First-principles data

At the DFT (r2SCAN) level, Zr3Al3C5 (P63/mmc) (+1% biaxial strain in the (0001) plane) shows a D(E) averaged from about 0.4 eV below to about 0.4 eV above EF of 0.088 states/eV per atom, an energy relative to the unstrained structure of 3.748 meV/atom and a mean in-plane normal stress in the tension-positive convention of 4.821 GPa.

At the DFT-PBE level, tetragonal ordered In0.5Ga0.5N (P-4m2) shows a ρ of 6.380 g/cm³, a mean NN distance of 2.041 Å, a unit cell dimension a of 3.380 Å, a c of 4.843 Å and an average of the 4 shortest interatomic distances from the N site of 2.082 Å.

When BaMn2As2 (I4/mmm) is measured, the ordered moment is 3.88 μB (tetragonal ThCr2Si2-type, for Mn, 10 K, neutron powder diffraction). At the DFT (LDA) level, tetragonal BaMn2As2 (I4/mmm) shows a highest spin magnetic moment among all atomic sites of 2.866 μ_B.

At the DFT-PBE level, monoclinic ordered MgGe0.5Si0.5N2 (Pc) (uniaxial strain ∥ [010]: +1.5%, transverse dimensions constant) shows a computed direct gap Eg,dir of 3.376 eV.

As measured, unstrained TiO2 (rutile, P42/mnm) has a highest zone-centre phonon of 826 cm⁻¹ (B2g, highest Raman-active mode). At the Buckingham (force field) level, rutile (TiO2) (+0.75% equibiaxial strain in (001)) (remark: without LO-TO splitting) shows a highest optical phonon frequency at Γ of 848 cm-1.

At the HSE03 level, 1T-HfS2 (-2% equibiaxial strain in (0001)) shows a computed direct gap Eg,dir of 2.354 eV.

According to DFT-PBE, rhombohedral ordered In0.25Ga0.75As0.5Sb0.5 (R3m) has a cell volume per atom of 28.4 Å^3/atom.

At the DFT-PBE level, tetragonal CsPbClI2 (P4/mmm) shows a reciprocal of the direction-averaged inverse hole effective mass of 0.175 m_0.

In experiments on unstrained Cr3Si (A15, Pm-3n), a = 4.556 Å and the density is 6.5 g/cm³. At the DFT-PBE level, A15 Cr3Si (-2.4% equibiaxial strain in (111)) shows a unit cell dimension a of 4.471 Å, a ρ of 6.849 g/cm³, a mean NN distance of 2.295 Å, a minimum first-shell coordination distance d_min of Cr of 2.235 Å, a largest Cr–ligand distance in the first coordination shell of 2.803 Å and an out-of-plane strain normal to (111) of 1.743 %.

At the PBE+D3(BJ) level, trigonal ordered HfS1.5Se0.5 (P3m1) shows a ΔEf of -1.40 eV/atom.

At the Stillinger-Weber (force field) level, trigonal Cd3S2Se (P3m1) shows a B0 of 58 GPa.

At the EAM (force field) level, L10 NiFe (P4/mmm) (+0.75% uniaxial strain along [001]) shows an energy relative to the unstrained structure of 0.203 meV/atom and a uniaxial stress (tension positive) of 0.858 GPa.